Computed values

Calculations on MgHg5S6 [P3m1] with PET-OMat-S (machine-learned potential) yield a Voigt–Reuss–Hill shear modulus of 16.40 GPa, a VRH Young's modulus of 44.33 GPa, a single-crystal elastic constant C11 of 71.54 GPa, a single-crystal elastic constant C12 of 40.77 GPa, a single-crystal elastic constant C13 of 35.53 GPa and a single-crystal elastic constant C33 of 82.37 GPa. With revPBE, we obtain for SnSi₃C₄ [Amm2] an enthalpy of formation of 0.1 eV per atom. Calculations on Ca₂Hf₂SiCl₅ [Immm] with vdW-DF2 yield a lowest ω_opt(Γ) (< 0 if imaginary) of -46.36 1/cm. With PBEsol, we obtain for YAlSe₃ [R3̄c] a calculated lowest direct band-gap energy E_dir of 0.693 eV. In experiments on VNi2 (Immm), the volume is 11.57 Å³/atom (diffraction). Calculations on Pt2Mo-type VNi₂ [Immm] with MACE-MPA-0 (machine-learned potential) yield a mean atomic volume of 12 Å3/atom. Calculations on Ca₃In₂ [P4/mbm] with SevenNet-l3i5 (machine-learned potential) yield a Voigt–Reuss–Hill shear modulus of 12.16 GPa, a VRH Young's modulus of 32.18 GPa, a single-crystal elastic constant C11 of 50.06 GPa, a single-crystal elastic constant C12 of 21.85 GPa, a single-crystal elastic constant C13 of 26.35 GPa and a single-crystal elastic constant C33 of 30.93 GPa. Calculations on MgZr₂O₅ [Cmcm] (at 5 GPa) with PBEsol yield a calculated E_gap of 4.4 eV. Calculations on Fe5Co4Ni [R-3m] (+2.25% biaxial strain in the (0001) plane, other dimensions held) with PBEsol yield a largest on-site spin moment of 2.748 μ_B and a mean biaxial stress (tension positive) of 10.40 GPa. Calculations on Ca₂ScNbO₆ [P4/mmm] with BLYP (remark: doubtful: it includes the strain energy of another functional's geometry) yield an enthalpy of formation of -3.1 eV per atom. With PET-MAD-S 1.6 (machine-learned potential), we obtain for HfNb₅N₆ [R32] a mean atomic volume of 11 Å3/atom. With SevenNet-l3i5 (machine-learned potential), we obtain for B2 MnPd [Pm3̄m] (+1% biaxial strain in the (001) plane) a ΔE vs. the undeformed cell of 0.077 meV/atom and a mean biaxial stress (tension positive) of 0.130 GPa. Calculations on HfZr₂NbO₈ [Pmm2] with WC (remark: doubtful: the average over energy may be far from the value at the Fermi level itself, and can even change the other way) yield a density of electronic states g(E) within roughly 0.4 eV on either side of the Fermi level of 0.257 states/eV per atom. With PBE, we obtain for K₃SbTe₄ [R3c] (-2.4% uniaxial strain along [11-20]) a mean atomic volume of 41 Å3/atom. Calculations on SrCaSn₂O₆ [Imm2] with LDA yield an enthalpy of formation of -2.6 eV per atom. Calculations on YSc₂AlN₄ [Cm] (-1% biaxial strain in the (001) plane) with GLLB-SC yield a calculated lowest direct band-gap energy E_dir of 2.608 eV. Calculations on FePtNi₆ [P4/mmm] (+2% uniaxial strain along [110]) with PBE yield a density of electronic states g(E) within roughly 0.2 eV on either side of the Fermi level of 1.260 states/eV per atom, a degree of spin polarisation around EF of -66.58 %, a largest on-site spin moment of 2.879 μ_B, a ΔE vs. the undeformed cell of 3.416 meV/atom and a uniaxial tensile stress (negative in compression) of 4.488 GPa.